First-principles data

- CdNiCl4 (cadmium nickel chloride) in #82: PBE+U maximum spin magnetic moment on a single atom 1.544 μB
- La2TiInO6 (lanthanum titanium indium oxide) in #148: LDA maximum spin magnetic moment on a single atom 0.585 μB
- Sr3Ni2O6 (strontium nickel oxide) in #167: r2SCAN maximum spin magnetic moment on a single atom 1.640 μB
- VNbO4 (vanadium niobium oxide) in #51: HSE06 maximum spin magnetic moment on a single atom 1.158 μB
- spinel MnCr2S4 in #227: LDA (remark: not the ground state) maximum spin magnetic moment on a single atom 4.034 μB; vs measured: ordered moment = 4.7 μB (for Mn, at 4.2 K, by neutron diffraction)
- RuFeBr6, sheet, -0.8% biaxial strain in its plane: HSE06 (remark: doubtful) maximum spin magnetic moment on a single atom 3.992 μB
- hexagonal perovskite RbNiCl3, (0001) in-plane biaxial strain of -2.25%: rev-vdW-DF2+U maximum spin magnetic moment on a single atom 1.715 μB; vs measured: unstrained RbNiCl3 (P63/mmc): ordered moment = 1.3 μB (for Ni, extrapolated to 0 K, neutron diffraction)
- VFe2NiP2 in Pmc21: PBE maximum spin magnetic moment on a single atom 2.380 μB
- R-phase BiFeO3, (0001) in-plane biaxial strain of +3.6%: mBJ maximum spin magnetic moment on a single atom 4.004 μB; vs measured: unstrained BiFeO3 (rhombohedrally distorted perovskite, R3c): ordered moment = 4.11 μB (single crystal, for Fe)
- AgMnInF6 (silver manganese indium fluoride) in #150: PBE+U maximum spin magnetic moment on a single atom 4.680 μB
- Rb2NaVO4 (rubidium sodium vanadium oxide) in #11: PBE+U maximum spin magnetic moment on a single atom 0.000 μB
- Fe5Ge2Si in #55: PBE maximum spin magnetic moment on a single atom 1.910 μB
- Ni4TiSnO8 (nickel titanium tin oxide) in #216: PBEsol (remark: not the ground state) maximum spin magnetic moment on a single atom 1.508 μB
- Co2FeSn in Fm-3m, on the lattice of Os2FeSn: PBEsol maximum spin magnetic moment on a single atom 3.093 μB
- NaNiRhF6 (sodium nickel rhodium fluoride) in #102: r2SCAN maximum spin magnetic moment on a single atom 1.760 μB
- Li2Mn3BiO8 (lithium manganese bismuth oxide) in #166: PBE+U maximum spin magnetic moment on a single atom 3.900 μB